Computed values

| Formula | Space group | System | Theory | Remark | Result | lab value |
|---|---|---|---|---|---|---|
| pyrite-type zinc diselenide (110) surface | - | 6.7 Å thick film | DFT (PBE) | - | ionization potential 5.1 eV | - |
| wurtzite gallium arsenide | - | - | PET-OMat-S+D3(BJ) (machine-learned potential) | - | formation energy -0.3 eV/atom | GaAs (F-43m): formation enthalpy -17 kcal/mol (298 K) |
| ZnHg<sub>2</sub>STe<sub>2</sub> | Imm2, orthorhombic | - | SevenNet-0 (machine-learned potential) | - | bulk modulus 39 GPa | - |
| silica | Pna2<sub>1</sub>, orthorhombic | - | DFT (r2SCAN) | doubtful: it includes the strain energy of another functional's geometry | formation energy -3.0 eV/atom | SiO2 (phase not stated): formation enthalpy -910.9 kJ/mol (298.15 K, solid) |
| Al<sub>4</sub>TeSe<sub>2</sub>S | P3m1, trigonal | V<sub>S</sub><sup>0</sup> center, 32-atom host supercell, chemical potentials taken from the elemental phases | PBE+D3 | doubtful: it includes the strain energy of another functional's geometry | formation energy 4.1 eV | - |
| Al<sub>3</sub>NiPtTi (010) surface | Amm2, orthorhombic | 7.8 Å thick film | WC | - | work function 4.2 eV | - |
| Li2TaNbO6 | Amm2 | (010) surface, 13.3 Å film | DFT (PBE) | - | surface energy 0.2 J/m2 | - |
| Cu | Fm-3m | neutral C interstitial, 27-atom cell, from the pure elements | DFT (PBEsol) | doubtful | formation energy 2.8 eV | - |
| frankdicksonite (barium fluoride) | - | - | PBE0 | - | theoretical widest gap near the Fermi level 9.340 eV; theoretical gap between filled and empty levels 9.340 eV | band gap 10.5 eV |
| gamma-aluminum hydride (010) surface | - | 11.0 Å thick film | DFT (PBEsol) | - | electron affinity 3.4 eV | - |
| palladium (001) surface | - | 17.6 Å thick film | rVV10 | - | work function 5.4 eV | Pd (fcc, Fm-3m): work function 5.19 eV (He I UPS) |
| Sc2Ge2S5 | - | sheet | WC | - | electron affinity 5.2 eV | - |
| NiRuGe<sub>4</sub> | R-3m, rhombohedral | Ge<sub>Ni</sub><sup>0</sup> center, 24-atom host supercell, chemical potentials taken from the elemental phases | PET-OMat-S (machine-learned potential) | - | formation energy 1.5 eV | - |
| GaInSc<sub>4</sub> | P-6m2, hexagonal | - | DFT (PBE) | doubtful | density of states within about 0.4 eV of the Fermi level 1.091 states/eV per atom | - |
| GaInS<sub>2</sub> | R3m, rhombohedral | two-dimensional (2D) nanosheet, 2 layers thick | PBE+D3 | doubtful | ionization potential 5.7 eV | - |
| V<sub>2</sub>TiHfO<sub>8</sub> | Immm, orthorhombic | - | DFT (PBE) | - | largest spin moment on one atom 0.998 μB; energy of mixing from TiVO4 and HfVO4 in the Cmmm structure 6.687 meV/atom | - |